First-principles data

ZnGa₂SeSTe₂ (P1), -2% biaxial strain in the (100) plane
functional: LDA
volume: 24.6 Å³ per atom

BaAu₂Si₂ (I4/mmm)
functional: HSE
bulk modulus: 86 GPa

VSi2 (Cmcm), on the lattice of TiSi2
functional: GGA-PBEsol
density of states within about 0.2 eV of the Fermi level: 0.612 states/eV per atom

Pt₂CuLi (Pmmm)
functional: LDA
density of states within about 0.2 eV of the Fermi level: 0.738 states/eV per atom
mean Fermi velocity: 4.061 10⁵ m/s

PbCdSnS3 (P3m1)
functional: vdW-DF3-opt1
elastic constant C13: 51.73 GPa
elastic constant C33: 92.03 GPa
elastic constant C44: 32.07 GPa
Poisson's ratio (Hill average): 0.325
longitudinal speed of sound in a polycrystal: 3.998 km/s
transverse speed of sound in a polycrystal: 2.034 km/s

Co₂AlSi₂ (P-3m1), +3% biaxial strain in the (0001) plane, other dimensions held
functional: r²SCAN+rVV10
density of states within about 0.2 eV of the Fermi level: 0.327 states/eV per atom

SnSi₂Ge₃ (I-4m2), +1% uniaxial strain along [001]
functional: r²SCAN-L
theoretical band gap: 0.41 eV

zinc-blende boron nitride, -1% biaxial strain in the (111) plane
functional: r²SCAN
remark: without LO-TO splitting
highest zone-center phonon: 1076 cm⁻¹
experiment: unstrained BN (zinc blende (cubic), F-43m): highest zone-centre phonon = 1056 cm⁻¹ (Raman scattering)

Na₂CsNbO₄ (I-42m), -2% biaxial strain in the (001) plane
functional: HISS
remark: without LO-TO splitting
highest zone-center phonon: 861 cm⁻¹

Cs₂LiAg₃Cl₄I₂ (P1)
functional: r²SCAN
electron effective mass: 0.48 electron masses

nickel carbodiimide (NiCN₂) (P-6m2), at 16 GPa
functional: HSE
magnetic moment: 0.00 μB per atom

dicobalt boride (Co₂B) (C2/m)
functional: GGA-PBEsol
remark: without LO-TO splitting
highest zone-center phonon: 709 cm⁻¹